compound; space group; case; method; remark; result; experiment
Cu2ZnSnS4; I-4; -1.5% uniaxial strain along [001]; r²SCAN; -; "lowest ω_opt(Γ) (< 0 if imaginary) 76.28 cm-1; mean phonon thermal conductivity κph at a temperature of 300 K 9.671 W/(m·K); in-plane (⊥ c) lattice thermal conductivity at room temperature 9.573 W/(m·K); κph ∥ c at room temperature 9.866 W/(m·K); direction-averaged lattice contribution to the thermal conductivity at room temperature with every element isotopically pure 9.782 W/(m·K)"; unstrained Cu2ZnSnS4 (I-4): thermal conductivity = 5.1 W/(m K) (single crystal, 295 K, 3-omega method), thermal conductivity = 4.72 W/(m K) (300 K)
CsCl-type ZrCo; -; -; r²SCAN; not the ground state; net magnetic moment μ 0.5 Bohr magnetons per atom; -
orthorhombic Y2TiIn2; Immm, orthorhombic; -; HSE; -; net magnetic moment μ 0.4 Bohr magnetons per atom; -
triclinic YVS4; P-1, triclinic; -; PET-OMat-S+D3(BJ) (machine-learned potential); -; bulk elastic modulus 22 GPa; -
La3SnO; Imm2; -; r²SCAN; -; average volume per atom 28 Å^3/atom; -
tetragonal Mn2NiSi; P4/mmm, tetragonal; -; GGA-PBEsol; -; "density of electronic states g(E) within roughly 0.2 eV on either side of the Fermi level 0.895 states/eV per atom; avg. Fermi velocity vF 2.242 10⁵ m/s; electron spin polarization in an energy window around EF -2.81 %; G_Hill 90.93 GPa; VRH-averaged elastic modulus E 236.1 GPa; largest on-site spin moment 1.869 Bohr magnetons"; -
cubic PdSiTe; F-43m, cubic; -; r²SCAN; -; heat of formation 0.0 eV/atom; -
orthorhombic ordered In0.25Ga0.75N; Pmm2, orthorhombic; -; r²SCAN; -; heat of formation -0.5 eV/atom; -
tetragonal CsAgMgTe2; I-4m2, tetragonal; in the CsAgCdTe2 lattice; HSE; -; calculated bandgap 2.5 eV; -
Ir2RhCo2; Cmcm; -; GGA-PBEsol; -; "crystallographic density Dx 16.15 g cm⁻³; average nearest-neighbor distance 2.555 Å; cell parameter a 3.726 Å; lattice parameter b 17.95 Å; unit cell dimension c 3.722 Å; average nearest-neighbor distance around Rh (CN = 12) 2.626 Å"; -
rhombohedral BiInSb2S6; R3m, rhombohedral; -; r2SCAN+D3(BJ); -; calculated bandgap 0.9 eV; -
rhombohedral ordered In0.6Al0.4As; R3m, rhombohedral; uniaxially strained by +4.5% along [0001], zero transverse strain; r²SCAN; -; lowest ω_opt(Γ) (< 0 if imaginary) 36.33 cm-1; -
trigonal Y2CN2O2; P-3m1, trigonal; [11-20], [1-100] shear strain component = +6.75%; r2SCAN0; -; calculated direct band gap 6.044 eV; -
rhombohedral ordered MgSe0.5Te0.5; R-3m, rhombohedral; under uniaxial strain of -0.5% in the [1-100] direction; HSE; -; average volume per atom 23 Å^3/atom; -
tetragonal NaCa2AlS4; I-42m, tetragonal; -; MACE-MPA-0 (machine-learned potential); without LO-TO splitting; highest-frequency Γ mode without LO–TO splitting 414 cm-1; -
wurtzite GaN; P63mc; -; GGA-PBEsol; doubtful: two programs disagree under PBEsol; κph ∥ c at room temperature 227.1 W/(m·K); thermal conductivity = 2 W/(cm K), or 200 W/(m K) (single crystal, 1e+18 carriers per cm³, along c, 298 K, n-type, laser flash)